DFT results

According to TPSS, CdSnMgO3 [Pmm2] has a volume per atom of 17.9 Å³/atom. At the GGA-PBE level, wurtzite ZnSe (uniaxial [0001] strain of +0.8%) shows a volume per atom of 23.7 Å³/atom. In experiments on unstrained ZnSe (P63mc), the volume is 22.39 Å³/atom (diffraction). According to MACE-MPA-0 (machine-learned potential), ordered Sn0.25Si0.75O2 [C2, #5] (-3.6% (001) biaxial strain) has a volume per atom of 15.9 Å³/atom. At the MACE-MPA-0 (machine-learned potential) level, Ru5Pt [Pmmn] (+1.5% biaxial strain in the (001) plane) shows a volume per atom of 14.4 Å³/atom. According to GGA-PBE, Li2 Mn1 O8 V3 [P6_3mc, #186] has a volume per atom of 10.0 Å³/atom. According to DFT-LDA, OsRh3B8 [Amm2] has a volume per atom of 8.9 Å³/atom. At the DFT-LDA level, Ga1 P1 [P6_3/mmc, #194] (P = 1.5 GPa) shows a volume per atom of 21.6 Å³/atom. Experimentally, Ga1 P1 (F-43m) at ambient pressure has a volume of 20.24 Å³/atom (diffraction). According to WC, Ba2 Hf1 O4 [I4/mmm, #139] has a volume per atom of 16.5 Å³/atom. At the DFT-LDA level, F2 Sn1 [P4_12_12, #92] (initialized in the P212121 phase) shows a volume per atom of 15.4 Å³/atom. Measurements on F2 Sn1 (P212121) find a volume of 18.11 Å³/atom (diffraction). At the DFT-LDA level, Ga1 Hg1 In1 Se4 [Aem2, #39] shows a volume per atom of 25.8 Å³/atom. According to DFT-LDA, BiSbSe3 [Pnma] has a volume per atom of 26.6 Å³/atom. At the PET-MAD-S 1.6+D3(BJ) (machine-learned potential) level, BeHg3Zn2Se6 [Cm] shows a volume per atom of 24.6 Å³/atom. At the RPBE level, marcasite-type RuP2 [Pnnm, #58] shows a volume per atom of 14.9 Å³/atom. In the lab, RuP2 (Pnnm) shows a volume of 14.42 Å³/atom (diffraction). According to PET-OMat-S (machine-learned potential), ordered Sc0.6Al0.4N [R-3m, #166] (uniaxial [11-20] strain of -0.75%) has a volume per atom of 10.3 Å³/atom. According to GGA-PBE, Al1 Fe1 La2 O6 [P4/mmm, #123] (P = 20 GPa) has a volume per atom of 10.3 Å³/atom. According to GGA-PBEsol, Cd1 K2 Sb2 Sr1 [Pmc2_1, #26] has a volume per atom of 32.7 Å³/atom. At the PBE+D3(BJ) level, Sn2Hf2S7Se [P3m1] shows a volume per atom of 22.4 Å³/atom. At the GGA-PBE level, Ba1 O6 Ru1 Sr1 Ti1 [P4mm, #99] (-1.5% (110) biaxial strain) shows a volume per atom of 12.4 Å³/atom. According to PET-OMat-S (machine-learned potential), ordered GaP0.875Sb0.125 [Cm, #8] (uniaxial [010] strain of +1.5%) has a volume per atom of 22.1 Å³/atom. At the PET-OMat-S (machine-learned potential) level, Y6ScInN8 [P2/m] (+1% biaxial strain in the (001) plane) shows a volume per atom of 14.3 Å³/atom. According to GGA-PBEsol, S3 W1 [Pm-3m, #221] (+1.5% (001) biaxial strain) has a volume per atom of 25.6 Å³/atom. At the PET-MAD-S 1.6 (machine-learned potential) level, ordered In0.5Ga0.5N [Pmc2_1, #26] shows a volume per atom of 13.3 Å³/atom. At the GGA-PBE level, C1 N2 V1 W2 [Cm, #8] (+3% (010) biaxial strain) shows a volume per atom of 10.3 Å³/atom. At the GFN1-xTB (tight binding) level, ordered NbS1.5Se0.5 [P3m1, #156] shows a volume per atom of 16.4 Å³/atom. At the DFT-LDA level, Fe3HgC [Pm-3m] (remark: doubtful) shows a volume per atom of 10.9 Å³/atom. At the r²SCAN level, C3 Ge1 Si3 Sn1 [Pm, #6] shows a volume per atom of 14.0 Å³/atom. According to DFT-LDA, ordered Cd0.5Zn0.5Ge2O5 [Amm2, #38] (-0.8% (001) biaxial strain) (remark: doubtful: it relaxed to a cell whose proportions differ from the given one's by over 8%) has a volume per atom of 10.9 Å³/atom. At the GGA-PBEsol level, t-ZrO2 (+3.6% (001) biaxial strain) shows a volume per atom of 11.8 Å³/atom. When unstrained ZrO2 (P42/nmc) is measured, the volume is 11.13 Å³/atom (diffraction). At the GGA-PBEsol level, Li5 O5 Ta1 [C2/m, #12] shows a volume per atom of 9.9 Å³/atom. According to MACE-MPA-0 (machine-learned potential), B2 Fe2 Ga1 [Cmmm, #65] has a volume per atom of 9.0 Å³/atom. At the PET-OMat-S (machine-learned potential) level, As2 In3 P1 [P6_3mc, #186] shows a volume per atom of 28.6 Å³/atom. At the PET-OMat-S (machine-learned potential) level, KLaTi2O6 [P4/mmm] (+3% uniaxial strain along [100]) shows a volume per atom of 12.4 Å³/atom.